DFT results

| Compound | Symmetry | System | Theory | Remark | Result | measured |
|---|---|---|---|---|---|---|
| Cs₃CoF₆ (cesium cobalt fluoride) | Fm3̄m, no. 225 | (110) face, 6.8 Å thick film | GGA-PBE | not the ground state | ionization potential 4.48 eV | - |
| (101̄0)-oriented Cd₃SSe₂ surface | P3̄m1, no. 164 | 10.2 Å thick film | optB88-vdW | doubtful: it includes the strain energy of another functional's geometry | surface energy γ 0.83 J/m² | - |
| GeSb2Se2Te2 | R3m | sheet, 1 layer | DFT-LDA | doubtful | ionization potential 5.99 eV | - |
| intermetallic Fe₄Ni | - | (001)-oriented slab, ≈7 Å thick, Fe → Mn substitution at the outermost Fe sites | GGA-PBE | - | electron work function 3.69 eV | - |
| Hf₂Ge₃SiN₈ | Pm, no. 6 | - | AM05 | - | me* 0.34 m0 | - |
| In2NP | P3m1 | (11-20) surface, 3.8 Å film | GGA-PBEsol | - | ionization potential 5.40 eV | - |
| Cd₂Mg₂SeTe₃ | Cm, no. 8 | - | PET-OMAD-S (machine-learned potential) | - | G_VRH 12.16 GPa; modulus of elasticity (Hill average) 33.02 GPa; νH 0.357 | - |
| roquesite (InCuS₂) | - | (110) face, 3.9 Å thick film | revPBE | - | EA 3.97 eV | InCuS2 (chalcopyrite, I-42d): electron affinity = 4.04 eV |
| Sn₂BiNbO₆ (tin bismuth niobium oxide) | R3, no. 146 | - | HSE06@PBE | - | calculated minimum direct band gap 3.449 eV | - |
| LiBeBO3 | P-1 | (010) surface, 7.9 Å film | PET-OMat-S (machine-learned potential) | - | surface energy γ 1.21 J/m² | - |
| HfSSe | Cm, no. 8 | - | GGA-PBE | - | directional harmonic mean hole mass ⟨1/mh*⟩⁻¹ 0.571 m0 | - |
| Na2CaV4O12 | P4/nbm | - | HSEsol | - | calculated electronic band gap 4.29 eV | band gap = 2.92 eV (powder) |
| Zn | Fm-3m | - | GGA-PBEsol | - | volume per atom 14.0 Å³/atom | Zn (P63/mmc): volume = 15.21 Å³/atom (diffraction) |
| zinc-blende InSb | F-43m | (110) surface, 13.8 Å film | GGA-PBE | - | ionization potential 4.49 eV | ionisation energy = 4.77 eV (single crystal, (110) face, photoelectric threshold) |
| 1T-HfS₂ | P3̄m1, no. 164 | nanosheet, 1 ML | HSE06@PBE | - | EA 4.75 eV | - |
| B2 NiAl | Pm-3m | - | GGA-PBEsol | - | volume per atom 11.7 Å³/atom | volume = 11.96 Å³/atom (diffraction) |
| NaC | I41/acd | (110) surface, 4.7 Å film | GGA-PBE | - | EA 0.93 eV | - |
| CdMnS₂ (cadmium manganese sulfide) | R3m, no. 160 | - | PET-OMat-S (machine-learned potential) | not the ground state | volume per atom 24.1 Å³/atom | - |
| β-MoTe₂ | - | nanosheet, 2L | PBE+D3(BJ) | - | mean NN distance 2.725 angstrom; out-of-plane distance between the outermost atoms 10.72 angstrom; average spacing between adjacent layers 6.625 angstrom | - |
| (010)-oriented HfSiO₄ surface | Cmmm, no. 65 | 16.3 Å thick film | HSE06@PBE | - | ionization potential 8.35 eV | - |
| SnSi11 | P3m1 | P substituting for Si (site 7 of 11), 1 in 44 | LAK | doubtful | total magnetic moment per cell 0.336 Bohr magnetons; maximum spin magnetic moment on a single atom 0.015 Bohr magnetons | - |
| zinc-blende ZnO | - | neutral point defect V(Zn), supercell of 32 atoms | r²SCAN | doubtful: the moment doesn't fit the electron count, so bands are partly filled on this k-mesh | total magnetic moment per cell 1.807 Bohr magnetons; maximum spin magnetic moment on a single atom 0.217 Bohr magnetons | - |
| Fe₃InO₄Cl₄ | - | nanosheet | RPBE | not the ground state; doubtful | D(E) averaged from about 0.4 eV below to about 0.4 eV above EF 0.390 states/eV per atom; near-EF spin polarization -51.04 % | - |
| MgZn₄Te₅ (magnesium zinc telluride) | R3m, no. 160 | - | GGA-PBE | - | bulk modulus 41 GPa | - |